Simulation summary

At the LDA level, CdPb2S2Se (space group I4/mmm) (on the lattice of MgPb2S2Se) shows a DOS near EF (about ±0.2 eV) of 0.032 states/eV per atom.
At the AM05 level, alpha-Ta2C (space group P-3m1) shows a cell volume per atom of 14 Å^3/atom. Experiment gives Ta2C (P-3m1) a volume of 13.77 Å³/atom (293 K, diffraction).
At the r2SCAN level, rock-salt titanium(IV) carbide (-1.5% [111] uniaxial strain) shows a cell volume per atom of 10 Å^3/atom. Experiment gives unstrained TiC (Fm-3m) a volume of 10.13 Å³/atom (diffraction).
According to PBEsol, HfRuN (space group P3m1) has a minimum optical phonon frequency ω_min at the Γ point (imaginary modes negative) of 137.2 1/cm.
According to PBE, hcp elemental cadmium has an incompressibility of 51 GPa. When Cd (P63/mmc) is measured, the bulk modulus is 46.7 GPa (hcp).
At the PBE level, γ-zirconium monohydride shows a basal-plane ρλ of 17.95 10⁻¹⁶ Ω m² and a (ρλ)_c of 8.202 10⁻¹⁶ Ω m².
At the WC level, Al3PAs2 (space group P3m1) shows a directional harmonic mean hole mass ⟨1/mh*⟩⁻¹ of 0.273 m_0.
At the MACE-MPA-0 (machine-learned potential) level, 2H-carborundum (-1.6% (11-20) biaxial strain) shows a cell volume per atom of 10 Å^3/atom. As measured, unstrained SiC (P63mc) has a volume of 10.34 Å³/atom (diffraction).